Computed values

rVV10 gives cubic neon (Ne) (Pm-3n) (remark: doubtful: two programs disagree under rVV10) a volume per atom of 19.0 Å3/atom.
LDA gives Pb4Cd2S3Se3 (C2/m) (+1.5% uniaxial strain along [010]) a volume per atom of 24.3 Å3/atom.
r²SCAN predicts that rock-salt GeC (Fm-3m) has a volume per atom of 10.3 Å3/atom.
PBEsol predicts that monoclinic Hf1 Si6 Ta1 Ti1 (P2) has a volume per atom of 14.6 Å3/atom.
PBEsol gives tetragonal As1 At2 Cd4 P1 (I-4) a volume per atom of 33.0 Å3/atom.
r²SCAN gives Sc2C (Fd-3m) a volume per atom of 17.7 Å3/atom.
MACE-MPA-0 (machine-learned potential) gives BaSr2Mg (P4/mmm) a volume per atom of 47.6 Å3/atom.
AM05 predicts that cubic aluminum monotelluride (AlTe) (Fm-3m) has a volume per atom of 24.6 Å3/atom.
WC predicts that zincblende zinc telluride (at 6 GPa) has a volume per atom of 25.2 Å3/atom. Experiment gives ZnTe (F-43m) at ambient pressure a volume of 28.08 Å³/atom (diffraction).
HSE06 gives monoclinic As2 O2 Sr2 Te3 (C2/m) a volume per atom of 25.7 Å3/atom.
LDA predicts that tetragonal Ni5 P1 Te2 (I4/mmm) (remark: doubtful: it relaxed to a cell whose proportions differ from the given one's by over 8%) has a volume per atom of 14.8 Å3/atom.
rev-vdW-DF2 predicts that trigonal Pb1 Se2 Sn2 Te1 (P3m1) has a volume per atom of 30.8 Å3/atom.
LDA predicts that tetragonal Cu2 Mo1 Ni1 (P4mm) has a volume per atom of 11.8 Å3/atom.
r²SCAN predicts that LaRuP (P4/nmm) has a volume per atom of 22.4 Å3/atom.
PET-MAD-S 1.6 (machine-learned potential) predicts that WRh7 (Fm-3m) has a volume per atom of 13.9 Å3/atom.
HSE06 gives triclinic O1 Se3 Te1 (P1) (-1% (010) biaxial strain) a volume per atom of 29.1 Å3/atom.
HSE06 gives triclinic Mg2 O5 S1 Sc1 W1 (P1) a volume per atom of 12.3 Å3/atom.
PET-OMat-S (machine-learned potential) gives tetragonal Al5 Ni4 Pt1 (P4/mmm) a volume per atom of 12.6 Å3/atom.
OFR2 predicts that trigonal C4 Si1 Ta2 W1 (P3m1) (-0.8% (0001) biaxial strain) has a volume per atom of 12.7 Å3/atom.
PBEsol predicts that orthorhombic Ir1 Ni1 Sc2 (Cmmm) (remark: doubtful: it relaxed to a cell whose proportions differ from the given one's by over 8%) has a volume per atom of 15.8 Å3/atom.
optB86b-vdW+U gives rhombohedral Gd1 O2 Sc1 (R-3m) a volume per atom of 17.4 Å3/atom.
PET-OMAD-S (machine-learned potential) gives Mg5ZnO6 (P-6m2) (+1% biaxial strain in the (11-20) plane) a volume per atom of 11.2 Å3/atom.
PBEsol gives AgB (P-3m1) a volume per atom of 12.3 Å3/atom.
TPSS predicts that cubic Bi3 In1 O1 (Pm-3m) has a volume per atom of 25.1 Å3/atom.